Computed values

Task: estimate the rigid-ion Morse (force field) result for Mg2SnGeO6 (Cm, #8).
Answer: Debye temperature from elastic wave velocities 505.4 K

Task: estimate the DFT (r2SCAN) result for the (100) surface of TlGaTe2 (thallium gallium telluride) (I4/mcm, #140) (8.4 Å film).
Answer: average nearest-neighbor distance 2.845 Å, height difference between the highest and lowest nuclei in the film 7.197 Å and minimum atomic pair distance r_min 2.623 Å

Q: What does LAK give for the B_i× defect in TiNbB2 (titanium niobium boride) (Amm2, #38) (28-atom cell)?
A: The electronic DOS in a window of about ±0.4 eV centered on the Fermi energy is 0.318 states/eV per atom.

Task: estimate the DFT-PBE result for the (11-20) surface of delafossite PdCoO2 (R-3m, #166) (8.4 Å film).
Answer: vacuum work function 4.46 eV
In experiments on PdCoO2 (R-3m), the work function is 7.8 eV (single crystal, (0001) face, scanning tunnelling microscopy).

Task: estimate the DFT (LDA) result for a sheet of α-PtO2 (P-3m1, #164) (4 layers).
Answer: electron band mass 0.90 mₑ

Q: What does DFT (LDA) give for a sheet of Zr2SnPtS8 (zirconium tin platinum sulfide) (C2/m, #12) (2 layers)?
A: The ionization potential is 6.62 eV.

Task: estimate the r2SCAN+rVV10 result for the (001) surface of Mn-Fe-Co compound MnFe2Co2 (Immm, #71) (18.4 Å film) (remark: doubtful: it includes the strain energy of another functional's geometry).
Answer: surface energy γ 2.96 J/m^2

Task: estimate the DFT-PBEsol result for the (100) surface of RuCoSi2 (ruthenium cobalt silicide) (P21, #4) (4.6 Å film).
Answer: vacuum work function 4.68 eV

Q: What does HSE06@PBE give for YSi2TaO8 (I-4m2)?
A: The calculated max. energy gap near EF is 5.400 eV and the calculated HOMO-LUMO energy gap ΔEHL is 5.400 eV.

Task: estimate the HSE06@PBE result for B-Ta2O5.
Answer: calculated VBM–CBM gap 5.01 eV
When Ta2O5 (phase not stated) is measured, the band gap is 4.0 eV (approximate).

Task: estimate the GLLB-SC result for Sn3GeS4Se4 (P3m1, #156).
Answer: electron band mass 0.51 mₑ

Task: estimate the r2SCAN+rVV10 result for the Ga_Al defect (site 1 of 2) in Ti8Al4CN3 (P-3m1, #164) (8.33% Ga).
Answer: electronic DOS in a window of about ±0.4 eV centered on the Fermi energy 0.419 states/eV per atom

Task: estimate the DFT-PBE result for ZrSSe (P-3m1, #164) (remark: doubtful).
Answer: electronic DOS in a window of about ±0.2 eV centered on the Fermi energy 0.235 states/eV per atom

Task: estimate the RPBE result for the (110) surface of FeCu (P4/mmm) (3.5 Å film).
Answer: vacuum work function 4.35 eV

Q: What does DFT-PBE give for the (11-20) surface of PbSnSSe (R3m, #160) (6.4 Å film)?
A: The surface energy γ is 0.35 J/m^2.

Q: What does hybrid DFT (HSE06) give for a neutral Hf vacancy in HfTiO4 (Pmc21) (24-atom cell)?
A: The calculated max. energy gap near EF is 3.744 eV and the calculated HOMO-LUMO energy gap ΔEHL is 0.121 eV.
In experiments on HfTiO4 (orthorhombic, Pbcn), the optical gap is 3.42 eV (film, as deposited, indirect allowed transition, XPS Hf:Ti 0.48:0.52, optical absorption).

Q: What does DFT-PBE give for the V_Cu× defect in Be-Cu-Zn compound Be4CuZn (F-43m, #216) (48-atom cell, from the pure elements)?
A: The E_f is 1.50 eV.

Task: estimate the DFT (r2SCAN) result for the V_Pt× defect (10-fold site) in NiPt3Si4 (nickel platinum silicide) (I4mm, #107) (32-atom cell, from the pure elements) (remark: doubtful: it includes the strain energy of another functional's geometry).
Answer: E_f 2.85 eV

Task: estimate the BLYP result for the (100) surface of InGa2P2As (Imm2, #44) (6.1 Å film).
Answer: EA 4.16 eV

Task: estimate the DFT-PBE result for a (110) film of Au (about 9 Å thick, with Ni for the outermost Au).
Answer: vacuum work function 4.66 eV

Q: What does PET-MAD-S 1.6 (machine-learned potential) give for Cd4SeSTe2 (Pm)?
A: The volume is 31.0 A^3/atom.

Q: What does BLYP give for the (11-20) surface of PbCdSSe (R3m, #160) (10.6 Å film)?
A: The ionization potential is 4.94 eV.

Q: What does DFT-PBE give for TaVTeSe7 (P1, #1)?
A: The formation enthalpy is -0.42 eV atom⁻¹.

Q: What does DFT-PBEsol give for Ga4AsN3 (P-43m, #215)?
A: The volume is 13.8 A^3/atom.